{"compound": "orthorhombic Pb₄CdTe₅", "space_group": "Immm", "method": "r²SCAN", "volume per atom [A^3/atom]": 34}
{"compound": "rhombohedral In₃AlN₂As₂", "space_group": "R3m", "method": "PET-OMat-S (machine-learned potential)", "volume per atom [A^3/atom]": 21}
{"compound": "tetragonal Sn₂NbTe₂", "space_group": "I4/mmm", "method": "HSE06+D3(BJ)", "volume per atom [A^3/atom]": 23}
{"compound": "orthorhombic TiTa₂C₃", "space_group": "Immm", "method": "GGA-PBEsol", "volume per atom [A^3/atom]": 11}
{"compound": "chalcopyrite LiInTe₂", "method": "GGA-PBEsol", "volume per atom [A^3/atom]": 32}
{"compound": "tetragonal BaO2", "space_group": "I4/mmm", "method": "PET-MAD-S 1.6 (machine-learned potential)", "volume per atom [A^3/atom]": 16, "experiment": "volume 16.52 Å³/atom (diffraction)"}
{"compound": "orthorhombic La₂NiSi₃", "space_group": "Pmm2", "method": "SevenNet-l3i5 (machine-learned potential)", "volume per atom [A^3/atom]": 21}
{"compound": "monoclinic ZnGaAlS₂O₂", "space_group": "C2", "system": "+1% biaxial strain in the (001) plane", "method": "B1WC", "volume per atom [A^3/atom]": 16}
{"compound": "zinc-blende SnGe", "system": "-1.5% biaxial strain in the (110) plane", "method": "mBEEF", "volume per atom [A^3/atom]": 28}
{"compound": "triclinic MnPtO₄", "space_group": "P1̄", "method": "rVV10", "volume per atom [A^3/atom]": 11}
{"compound": "Ni3In", "space_group": "Pm-3m", "method": "HSEsol", "remark": "doubtful", "volume per atom [A^3/atom]": 12}
{"compound": "monoclinic CsK₂TlF₄", "space_group": "Cm", "method": "r2SCAN-L", "volume per atom [A^3/atom]": 22}
{"compound": "NaYOsH6", "space_group": "F-43m", "system": "at 12 GPa", "method": "r²SCAN", "volume per atom [A^3/atom]": 8}
{"compound": "monoclinic RbCs₄F₅", "space_group": "C2/m", "method": "HSE", "volume per atom [A^3/atom]": 27}
{"compound": "Mg4CdO5", "space_group": "C2/m", "method": "GGA-PBEsol", "volume per atom [A^3/atom]": 10}
{"compound": "LiNbO3-type ZnSnO₃", "space_group": "R3c", "system": "+2% biaxial strain in the (11-20) plane", "method": "rigid-ion Morse (force field)", "volume per atom [A^3/atom]": 11}
{"compound": "Ca2P", "space_group": "I41/amd", "method": "GGA-PBEsol", "volume per atom [A^3/atom]": 32}
{"compound": "rhombohedral Ti₄Nb₃", "space_group": "R3̄m", "method": "GGA-PBEsol", "volume per atom [A^3/atom]": 17}
{"compound": "KRbAl2Te4", "space_group": "P2/m", "method": "PET-OMAD-S (machine-learned potential)", "volume per atom [A^3/atom]": 36}
{"compound": "orthorhombic SrCaAu₂Zn", "space_group": "Imm2", "system": "+2% uniaxial strain along [001]", "method": "AM05", "volume per atom [A^3/atom]": 24}
{"compound": "Cs2HgTe2", "space_group": "I4/mmm", "method": "DFT-LDA", "volume per atom [A^3/atom]": 50}
{"compound": "orthorhombic Pb₃SeTe₂", "space_group": "Immm", "method": "GFN1-xTB (tight binding)", "volume per atom [A^3/atom]": 29}
{"compound": "Ti4C2PS", "space_group": "P-6m2", "method": "GGA-PBEsol", "volume per atom [A^3/atom]": 12}
{"compound": "orthorhombic ReFeB₂", "space_group": "Amm2", "method": "GGA-PBEsol", "volume per atom [A^3/atom]": 9}